Calculated properties

rutile-type ferrous fluoride | r2SCAN+U | largest atomic moment 3.45 μB | magnetisation 0.00 T | lead of parallel spins over the best other order -19 meV per magnetic atom; vs expt.: ordered moment 3.93 μB (rutile, single crystal, for Fe, high-energy nonresonant magnetic x-ray diffraction); FeF2 (amorphous): saturation moment per atom 1.3 μB (film, approximate; saturated at high field, below 21 K, magnetization)
Na2CdSe2 (Cmc21) | HSE06 hybrid DFT | calculated band gap 2.21 eV